LaI (P63/mmc): theory against experiment

### Lattice constant c
| source | value | notes |
|---|---|---|
| PBEsol | 9.445 Å | calculated |
| PBE | 9.711 Å | calculated |
| r2SCAN | 9.775 Å | calculated |
| measured | 9.712 Å | diffraction |

### Lattice constant a
| source | value | notes |
|---|---|---|
| PBE | 3.977 Å | calculated |
| r2SCAN | 3.975 Å | calculated |
| PBEsol | 3.908 Å | calculated |
| measured | 3.929 Å | diffraction |

### Volume
| source | value | notes |
|---|---|---|
| r2SCAN | 33.5 Å³/atom | calculated |
| LDA | 30.53 Å³/atom | calculated |
| r2SCAN+rVV10 | 32.79 Å³/atom | calculated |
| PBEsol | 31.27 Å³/atom | calculated |
| PBE | 33.25 Å³/atom | calculated |
| MACE-MPA-0 (machine-learned potential) | 33.4 Å³/atom | calculated |
| PET-OMat-S (machine-learned potential) | 33.25 Å³/atom | calculated |
| measured | 32.46 Å³/atom | diffraction |